How well do first-principles methods describe olivine-type Mg2SnS4?

Highest zone-center phonon (calculated without LO-TO splitting): calculated: DFT (r2SCAN) 398 cm⁻¹ | lab: 400 cm⁻¹ (Raman)
Band gap: calculated: DFT-PBE 2.10 eV; hybrid DFT (HSE06) 3.24 eV; HSE06@PBE 3.10 eV; DFT (LDA) 1.82 eV; HSEsol 3.28 eV; r2SCAN+rVV10 2.63 eV; PBE0 3.94 eV; DFT (r2SCAN) 2.67 eV; TASK 3.16 eV; r2SCANh 3.35 eV | lab: 2.05 eV (orthorhombic, approximate)
Density: calculated: DFT (r2SCAN) 3.21 g/cm³; DFT-PBE 3.148 g/cm³; r2SCANh 3.22 g/cm³; hybrid DFT (HSE06) 3.21 g/cm³; HSEsol 3.29 g/cm³; r2SCAN+rVV10 3.25 g/cm³ | lab: 3.237 g/cm³ (orthorhombic, single crystal, calculated from X-ray cell)